Computed values

cesium lead bromide (space group P6_3/mmc, no. 194)
functional: HSEsol
volume: 39.7 Å³ per atom
lab value: CsPbBr3 (Pnma): volume = 39.83 Å³/atom (diffraction)

KLiPbO2 (space group Cm)
functional: HSE06+D3
volume: 16.4 Å³ per atom